{"formula": "rhombohedral AgCu3O2", "sg": "R-3m", "xc": "GW (G₀W₀@PBE)", "theoretical direct band gap [eV]": 1.483}
{"formula": "B1 ZnO", "case": "(001) in-plane biaxial strain of -1.6%", "xc": "WC", "theoretical direct band gap [eV]": 2.248, "measured": "unstrained ZnO (P63mc): band gap 3.37 eV (powder, 10 K, photoluminescence)"}
{"formula": "rutile (TiO2)", "case": "(001) in-plane biaxial strain of +1.5%", "xc": "TPSS", "theoretical direct band gap [eV]": 2.105, "measured": "unstrained TiO2 (rutile, P42/mnm): smallest direct gap 3.2 eV"}
{"formula": "cubic Ba2LaNbO6", "sg": "Fm-3m", "xc": "HSE06@PBE", "theoretical direct band gap [eV]": 4.875}
{"formula": "antifluorite Mg2C", "xc": "GW (G₀W₀@PBE)", "theoretical direct band gap [eV]": 2.058}
{"formula": "orthorhombic GeSiO4", "sg": "Fmmm", "case": "pressure: 12 GPa", "xc": "PBE", "theoretical direct band gap [eV]": 4.297}
{"formula": "cubic Na2Ca3Te4", "sg": "P-43m", "xc": "PBE0", "theoretical direct band gap [eV]": 4.535}
{"formula": "rhombohedral CdZnSe2", "sg": "R3m", "xc": "AM05", "theoretical direct band gap [eV]": 0.819, "measured": "CdZnSe2 (alloy, F-43m): band gap 2.1 eV (experimental value quoted from Adachi's 2009 compilation)"}
{"formula": "cubic KLiO", "sg": "F-43m", "xc": "PBEsol", "theoretical direct band gap [eV]": 2.514}
{"formula": "tetragonal CdTeMoO6", "sg": "P-421m", "case": "(001) plane strained biaxially by +2%, remaining dimensions unchanged", "xc": "LDA", "theoretical direct band gap [eV]": 3.067, "measured": "unstrained CdTeMoO6 (tetragonal, P-421m): band gap 3.59 eV"}
{"formula": "1T-HfS2", "case": "(0001) in-plane biaxial strain of -0.5%", "xc": "GLLB-SC", "theoretical direct band gap [eV]": 2.727}
{"formula": "tetragonal ScTaO4", "sg": "P-4m2", "xc": "r²SCAN", "theoretical direct band gap [eV]": 3.301}
{"formula": "trigonal GaBN2", "sg": "P3m1", "case": "(0001) in-plane biaxial strain of -0.8%", "xc": "HSE06@PBE", "theoretical direct band gap [eV]": 4.336}
{"formula": "monoclinic SnSi3O8", "sg": "C2", "case": "(001) in-plane biaxial strain of +2%", "xc": "HSE06@PBE", "theoretical direct band gap [eV]": 5.328}
{"formula": "SnGe4SiN8", "sg": "C2/m", "xc": "HSE06@PBE", "theoretical direct band gap [eV]": 2.389}
{"formula": "rhombohedral Ti2O3", "sg": "R-3m", "xc": "GW (G₀W₀@PBE)", "theoretical direct band gap [eV]": 2.426}